AlInCu₂O₄ [P2/m], ε_[010] = +0.75%, uniaxial by SevenNet-0+D3(BJ) (machine-learned potential) => volume 12.0 Å³/atom
Al₄SbPAs₂ [Pm], -3% equibiaxial strain in (001) by GFN1-xTB (tight binding) => energy relative to the unstrained cell 16.63 meV/atom, mean in-plane stress, positive in tension -4.162 GPa
α-NiS [P63/mmc], +2.4% biaxial strain in the (0001) plane by MACE-MPA-0 (machine-learned potential) (remark: without LO-TO splitting) => top optical phonon 257 cm-1; vs observed: unstrained NiS (R3m): highest zone-centre phonon 370 cm⁻¹ (Raman)
H2CdO2 [Cm], +1% uniaxial strain along [100] by PBEsol => lattice constant a 6.643 Å, lattice constant b 10.02 Å, lattice constant c 3.435 Å, density 4.939 g/cm³, mean distance to the nearest neighbour 1.250 Å, shortest distance from O to its first shell of neighbours 0.986 Å; vs observed: H2CdO2 (Cm): b = 10.223 Å (X-ray diffraction, on the paper's own axes); unstrained H2CdO2 (γ, monoclinic Im, Cm): density 4.81 g/cm³ (powder, directly measured density, not X-ray)
MnIr [P4/mmm] by LDA => density of states within about 0.2 eV of the Fermi level 1.184 states/eV per atom, mean Fermi velocity 4.390 10⁵ m/s, spin polarisation near the Fermi level -1.83 %
AlInB₂N₄ [Pm] by PET-OMat-S (machine-learned potential) => shear modulus (Hill average) 77.45 GPa, Young's modulus (Hill average) 202.7 GPa, Poisson's ratio (Hill average) 0.308, longitudinal speed of sound in a polycrystal 8.015 km/s, transverse speed of sound in a polycrystal 4.220 km/s, elastic Debye temperature 642.1 K
HfSmSi [I4/mmm], pressure: 3 GPa by PBE => density of states within about 0.2 eV of the Fermi level 2.965 states/eV per atom, spin polarisation near the Fermi level 76.67 %, largest spin moment on one atom 5.669 μB
FePd₂Co [P2/m] by PBEsol => density 10.47 g/cm³, mean distance to the nearest neighbour 2.622 Å, lattice constant a 4.512 Å, lattice constant b 2.674 Å, lattice constant c 4.566 Å, β of the conventional cell 109.3 °
Al₃AgNa₂O₆ [C2/m], ordered C2/m structure with 56% unlike-atom pairs by r2SCAN+D3(BJ) => volume 9.7 Å³/atom
h-BN [P6₃/mmc] by GW (G0W0 from LDA) => theoretical smallest direct gap 4.984 eV; vs observed: BN (hexagonal (layered), P63/mmc): smallest direct gap 6.42 eV (film, 300 K, photocurrent excitation spectroscopy)
ordered In₀.₅Ga₁.₅O₃ [R3] by GLLB-SC => mean electron mass 0.26 m_e
Fe7Pt8Ni [Cmmm], -2% biaxial strain in the (001) plane by MACE-MPA-0 (machine-learned potential) => energy relative to the unstrained cell 12.57 meV/atom, mean in-plane stress, positive in tension -7.268 GPa
Co₈CrZr₃ [R3m] by PBE => lattice constant a 4.838 Å, lattice constant c 23.70 Å
TaYO₄ [P2₁] by SCAN => theoretical smallest direct gap 3.726 eV; vs observed: TaYO4 (C2/c): optical gap 5.0 eV (single crystal, absorption edge from Tauc plots of polarized transmittance)
cubic ZrBaO₃ [Pm-3m], Pm-3m starting model by HSE06@PBE => theoretical band gap 5.06 eV; vs observed: band gap 5.02 eV (powder, diffuse reflectance)
AlAg [R-3m], uniaxial ε_[0001] = +2.4%, ε⊥ = 0 by PBE => density of states within about 0.2 eV of the Fermi level 0.338 states/eV per atom, mean Fermi velocity 10.25 10⁵ m/s, energy relative to the unstrained cell 5.203 meV/atom, uniaxial stress, positive in tension 3.849 GPa
FeBiO₂F₂ [C2/c] by PBE+U => lattice constant a 12.05 Å, lattice constant b 5.092 Å, lattice constant c 5.820 Å, β of the conventional cell 102.5 °
L12 Ni₃Mn [Pm-3m] by MACE-MPA-0 (machine-learned potential) => shear modulus (Hill average) 99.79 GPa, Young's modulus (Hill average) 255.0 GPa, elastic constant C11 285.9 GPa, elastic constant C12 144.1 GPa, elastic constant C44 125.5 GPa
Cr₂CaBaO₆ [P4/mmm], -1% equibiaxial strain in (001) by PBEsol (remark: not the ground state) => density of states within about 0.2 eV of the Fermi level 0.736 states/eV per atom, spin polarisation near the Fermi level 82.65 %, mean in-plane stress, positive in tension -1.819 GPa
ordered In₀.₅Ga₀.₅As [P3m1], -0.75% equibiaxial strain in (11-20) by PBEsol => lattice constant a 4.130 Å, lattice constant c 6.799 Å, density 5.491 g/cm³, mean distance to the nearest neighbour 2.499 Å, shortest distance from In to its first shell of neighbours 2.577 Å, longest distance from In to its first shell of neighbours 2.621 Å
PbHgMn₄ [P-6m2] by MACE-MPA-0 (machine-learned potential) (remark: not the ground state) => energy of formation 0.43 eV/atom
PtRuPd₂Si₈ [Pmm2], constrained to the Co₂RuPtSi₈ lattice by PBE => theoretical band gap 0.00 eV
RbCl [Pm-3m], ε_[110] = +3.6%, uniaxial by PBE => theoretical smallest direct gap 4.776 eV; vs observed: unstrained RbCl (NaCl structure, Fm-3m): band gap 8.5 eV
ordered Cd₀.₅Zn₀.₅O [P-4m2] by PET-OMAD-S (machine-learned potential) => volume 13.8 Å³/atom
ordered Hf₀.₁₂₅Ti₀.₈₇₅N [P2/m] by PBEsol => volume 9.6 Å³/atom
Ta4C3N [Fmm2], +3.38% shear strain between [100] and [010] by WC (remark: doubtful: it includes the strain energy of another functional's geometry) => energy relative to the unstrained cell 5.186 meV/atom
CoPtCu2 [Pmmm] by PBEsol => density of states within about 0.2 eV of the Fermi level 1.130 states/eV per atom, mean Fermi velocity 2.550 10⁵ m/s, spin polarisation near the Fermi level -70.94 %, largest spin moment on one atom 1.740 μB, Drude plasma energy (mean over directions) 5.635 eV, resistivity times mean free path, ρλ (mean over directions) 7.601 10⁻¹⁶ Ω m²
ordered Ge₀.₅Sn₀.₅O₂ [Cmmm] by HSE06 => theoretical band gap 2.83 eV
ZrTa₂CN₂ [Pm] by PBE => density 10.99 g/cm³, mean distance to the nearest neighbour 2.123 Å, lattice constant a 5.258 Å, lattice constant b 2.994 Å, lattice constant c 5.401 Å, β of the conventional cell 118.8 °
VPBr [P-6m2] by PBE (remark: doubtful) => density of states within about 0.2 eV of the Fermi level 0.602 states/eV per atom
Pb₂AlCo₂ [P-3m1] by LDA (remark: doubtful) => lattice constant c 6.564 Å
ordered Ta₀.₇₅Nb₀.₂₅Ir₂ [P3m1], constrained to the Ta₃NbCo₈ lattice by PBEsol => density of states within about 0.4 eV of the Fermi level 0.740 states/eV per atom